Simulation summary

r2SCAN run on Ta2Pt9Al (P4/mmm), neutral Pt vacancy (site 2 of 4), 24-atom cell finished: density of states within about 0.4 eV of the Fermi level = 0.483 states/eV per atom
AM05 run on BaLaCuSe3 (Pnma), substitutional Ca impurity at the La site, 1/8 substitution (remark: doubtful: it includes the strain energy of another functional's geometry) finished: substitution energy = 1.4 eV
HSE06 run on (11-20) MgCd2ZnS4 surface (R3m), 6.0 Å thick finished: mean distance to the nearest neighbour = 2.391 Å, distance between the film's outermost nuclei = 4.447 Å, shortest distance between two atoms = 2.255 Å
r²SCAN+rVV10 run on Li2NiO3 (C2/m), substitutional Cu impurity at the Ni site, 1/8 substitution (remark: doubtful) finished: calculated widest gap near the Fermi level = 0.371 eV
SevenNet-0 (machine-learned potential) run on Cd4Al3GaBi4Te4 (R3m) finished: elastic constant C44 = 9.37 GPa, highest zone-centre vibration of the computed cell = 253.0 cm⁻¹, energy of mixing from CdGaBiTe and CdAlBiTe in the R3m structure = -0.920 meV/atom, Poisson's ratio (Hill average) = 0.364, longitudinal speed of sound in a polycrystal = 2.916 km/s, transverse speed of sound in a polycrystal = 1.349 km/s
PBEsol run on LiCdInSe3 (Cm), substitutional P impurity at the Se site (next to 1 Cd, 2 In and 1 Li), 1/18 substitution finished: calculated widest gap near the Fermi level = 1.026 eV, calculated gap between filled and empty levels = 0.000 eV
HSE06 run on Cd3Se2Te (I-4m2) finished: lattice constant a = 4.451 Å, lattice constant c = 18.78 Å
PBEsol run on Ti2RuB2 (P4/mbm), (100) surface, 11.6 Å film finished: work function = 3.9 eV
r²SCAN+SOC run on SrAuP (I-4m2), (100) surface, 6.4 Å film finished: density of states within about 0.2 eV of the Fermi level = 0.554 states/eV per atom
HSE06+D3 run on HgTeCl (P-1), freestanding sheet, 1 ML finished: calculated smallest direct gap = 2.059 eV
HSE06 run on Ce4Cu4O4Te3S (I4mm) finished: net magnetic moment = 0.2 μB per atom
SCAN+rVV10 run on ThSi2-type YSi2 (I4_1/amd) finished: density of states within about 0.4 eV of the Fermi level = 0.417 states/eV per atom
PBEsol run on V2WRh (P4/mmm) (remark: without LO-TO splitting) finished: highest zone-center phonon frequency = 293 cm⁻¹
PBEsol run on Mg2Y3Au3In (Amm2) finished: bulk modulus = 84 GPa
r²SCAN+D3(BJ)-ATM run on Ca4IrO6 (R-3c), P substituting for O, 4.17% P finished: net spin moment of the cell = 1 μB, largest spin moment on one atom = 0.459 μB
r²SCAN+D3(BJ) run on NbTe5 (Cmcm), sheet, 2 layers finished: work function = 4.2 eV
PBEsol run on ScMn6Sn6 (P6/mmm), substitutional Ge impurity at the Sn site (site 3 of 3), 1/18 substitution finished: net spin moment of the cell = 37.14 μB, largest spin moment on one atom = 2.278 μB
PBE0@PBE run on (11-20) anti-CdCl2-type Cs2O surface (R-3m), 12.4 Å thick finished: calculated smallest direct gap = 2.841 eV [measured: bulk Cs2O (R-3m): smallest direct gap 2.2 eV (powder, 4.2 K, optical absorption)]
PBEsol run on CsPbBr3 (Cmcm), substitutional Se impurity at the Br site (4-fold site), 1/18 substitution finished: calculated widest gap near the Fermi level = 1.948 eV, calculated gap between filled and empty levels = 0.000 eV
HSE06 run on Ga2Ti2O7 (P2_1/c), neutral Ga-on-Ti antisite, 44 atoms per supercell finished: calculated widest gap near the Fermi level = 3.736 eV, calculated gap between filled and empty levels = 0.993 eV, net spin moment of the cell = 1 μB, largest spin moment on one atom = 0.659 μB
SG4 run on (10-10) Sc3NiAl5 surface (P-62m), 5.8 Å thick (remark: doubtful: it includes the strain energy of another functional's geometry) finished: surface energy = 1.7 J/m²
r²SCAN+D3(BJ)-ATM run on (101) Sc5Ag4Zn surface (P4/mmm), 6.6 Å thick finished: surface energy = 1.6 J/m²
PET-OMat-S (machine-learned potential) run on TaSiP (P4/nmm) finished: shear modulus (Hill average) = 116.2 GPa, Young's modulus (Hill average) = 285.4 GPa, elastic constant C11 = 292.1 GPa, elastic constant C12 = 126.1 GPa, elastic constant C13 = 86.27 GPa, elastic constant C33 = 402.5 GPa
r2SCAN run on Cd4S3Se (R3m), In substituting for Cd (site 1 of 8), 1 in 24 (remark: doubtful: the cell, or its vacuum, may be too small for this result) finished: calculated widest gap near the Fermi level = 0.835 eV